Task: estimate the PBEsol result for MgO (magnesium oxide) (+3% biaxial strain in the (001) plane).
Answer: mean atomic volume 9.7 Å³/atom
In experiments on unstrained MgO (Fm-3m), the volume is 9.35 Å³/atom (300 K, diffraction).

Q: What does LDA give for cubic La2TiVO6 (lanthanum titanium vanadium oxide) [Fm-3m] (remark: without LO-TO splitting)?
A: The highest optical phonon frequency at Γ is 755 1/cm.

Q: What does PET-OMat-S (machine-learned potential) give for half-Heusler niobium iron antimonide?
A: The lowest optical phonon frequency at Γ (imaginary shown as negative) is 204.8 1/cm.

Task: estimate the PET-MAD-S 1.6 (machine-learned potential) result for tetragonal Cu2AlGaS4 (copper aluminum gallium sulfide) [I-4].
Answer: E_f -0.87 eV/atom